Compound & Space group & Case & Method & Remark & Result & measured \\
\hline
VPt2Se4Te2 & C2/m & - & optPBE-vdW & - & E_f -0.4 eV per atom & - \\
cubic Mg3HgTe4 & P-43m & uniaxial strain ∥ [001]: -1.5% & DFT-r2SCAN & - & calculated band gap 1.5 eV & - \\
tetragonal Cd4BiTeSBr & I-4m2 & - & DFT-r2SCAN & - & mean density of states in a window of roughly ±0.2 eV centred on E_F 0.242 states/eV per atom & - \\
Pb2Cd2SSe3 & Pm & - & DFT-HSE06 & - & volume 25 Å^3/atom & - \\
trigonal SrSbAsO6 & P312 & - & DFT-r2SCAN & - & volume 14 Å^3/atom & - \\
Nb3WS8 & R-3m & - & rVV10 & - & calculated band gap 0.0 eV & - \\
monoclinic TiMoReS6 & Cm & - & r2SCAN+rVV10 & - & mean density of states in a window of roughly ±0.2 eV centred on E_F 0.173 states/eV per atom & - \\
rhombohedral ZnSb2Te & R3m & - & PBEsol+D3 & - & elastic stiffness coefficient c44 17.80 GPa; ν (Hill average) 0.327 & - \\
tetragonal Nb4Si3GeS4 & I-42m & - & HSE06+D3(BJ) & - & calculated band gap 0.0 eV & - \\
orthorhombic ZrRhPdCu & Pmmm & - & DFT-PBEsol & - & transverse wave speed c_T in a polycrystalline solid 2.934 km s⁻¹; Debye temperature derived from elastic moduli 397.9 K & - \\
tetragonal Sr2Fe2OS2Cl2 & I4/mmm & uniaxial strain ∥ [001]: +1% & DFT-HSE06 & doubtful & calculated band gap 1.9 eV & - \\
monoclinic Cd3Te2Se & Cm & - & DFT-HSE06 & - & average distance d_avg from Se to the 4 nearest atoms 2.698 Å; average distance d_avg from Te to the 4 nearest atoms 2.827 Å & - \\
MnGa & Pm-3m & - & WC & - & mean density of states in a window of roughly ±0.2 eV centred on E_F 1.028 states/eV per atom; average Fermi velocity 3.122 10⁵ m/s; spin polarization P close to the Fermi level -35.08 %; largest on-site spin moment 2.810 μ_B & - \\
tetragonal LaTeO & I4/mmm & - & DFT-r2SCAN & without LO-TO splitting & highest optical phonon frequency at Γ 395 1/cm & - \\
beta-Ga2O3 & C2/m & +1.2% biaxial strain in the (100) plane & GFN1-xTB (tight binding) & - & volume 11 Å^3/atom & unstrained Ga2O3 (C2/m): volume = 10.44 Å³/atom (273 K, diffraction) \\
KIF2 & P63/mmc & -3% biaxial strain in the (10-10) plane & HSEsol & without LO-TO splitting & highest optical phonon frequency at Γ 498 1/cm & - \\